Task: estimate the r2SCAN meta-GGA result for Cs4PtAu2 in I-42d (remark: with spin-orbit coupling).
Answer: energy above competing phases 71 meV/atom

Task: estimate the r2SCAN meta-GGA result for Li4O(O2) in C2/m.
Answer: volume 8 Å³ per atom

Task: estimate the r2SCAN meta-GGA result for the (10-14) Nb3O surface in R-3c.
Answer: work function 3.6 eV

Q: What does r²SCAN+U give for KCuNiF6 in F-43m?
A: The shear modulus is 53 GPa and the Young's modulus is 135 GPa.

Q: What does r²SCAN+rVV10 give for Zn3ZrS5 in Pmma?
A: The density is 4.10 g/cm³, the energy above competing phases is 61 meV/atom and the cohesive energy is 4.12 eV/atom.

Q: What does r2SCAN meta-GGA give for CaSc2O4 in Cmcm?
A: The volume is 12 Å³ per atom.
When CaSc2O4 (Pnma) is measured, the volume is 12.20 Å³/atom (diffraction).

Q: What does r2SCAN meta-GGA give for Fe6CoPt2 in I4/mmm?
A: The shear modulus is 61 GPa and the Young's modulus is 167 GPa.

Q: What does r2SCAN meta-GGA give for Ba2Al2Se5 in C2/c?
A: The density is 4.31 g/cm³, the energy above competing phases is 32 meV/atom and the cohesive energy is 4.35 eV/atom.

Task: estimate the r2SCAN meta-GGA result for Sr3P2 in Pnma.
Answer: density 3.58 g/cm³ and cohesive energy 3.70 eV/atom
As measured, Sr3P2 (phase not stated) has a density of 2.68 g/cm³.

Q: What does r²SCAN+rVV10 give for RuO3 in P21/c?
A: The density is 5.77 g/cm³, the energy above competing phases is 130 meV/atom, the cohesive energy is 4.63 eV/atom and the states at Fermi level is 0.43 per eV per atom.

Q: What does r2SCAN meta-GGA give for Ca2SnPF3 in P1?
A: The volume is 22 Å³ per atom.

Q: What does r2SCAN meta-GGA give for the (102) AgZn2InS4 surface in I-42m?
A: The surface energy is 0.5 J/m².

Q: What does HSE06 hybrid DFT give for O3-LiMoO2?
A: The density is 6.38 g/cm³ and the energy above competing phases is 132 meV/atom.

Task: estimate the r2SCAN meta-GGA result for ordered Mg0.25Zn0.75O in I4/mmm.
Answer: computed band gap 2.0 eV
In the lab, Mg0.25Zn0.75O (alloy, wurtzite, P63mc) shows a band gap of 3.8 eV (film, 300 K, optical absorption).

Q: What does r2SCAN meta-GGA give for Y2ZnGeO6 in I41/a?
A: The density is 5.58 g/cm³, the energy above competing phases is 31 meV/atom and the cohesive energy is 5.90 eV/atom.

Task: estimate the r2SCAN meta-GGA result for Mg2PdPt in P4/mmm.
Answer: formation energy -0.8 eV per atom